Computed values

When Rb2PtC2 (P-3m1) is calculated with DFT-PBE (remark: without LO-TO splitting), the ω_max(Γ) is 1776 cm-1. As measured, Rb2PtC2 (P-3m1) has a highest zone-centre phonon of 1833 cm⁻¹ (powder, Raman).
We ran MACE-MPA-0 (machine-learned potential) on GeCO4 (F-43m) (remark: without LO-TO splitting) and found that its ω_max(Γ) is 1196 cm-1.
When SnGeO4 (Cmmm) is calculated with DFT-PBE (remark: without LO-TO splitting), the ω_max(Γ) is 744 cm-1.
We ran DFT-PBE on ScN (scandium nitride) (F-43m) (in the GaN lattice) (remark: without LO-TO splitting) and found that its ω_max(Γ) is 674 cm-1. When ScN (Fm-3m) is measured, the highest zone-centre phonon is 340.7 cm⁻¹ (film, spectroscopic ellipsometry).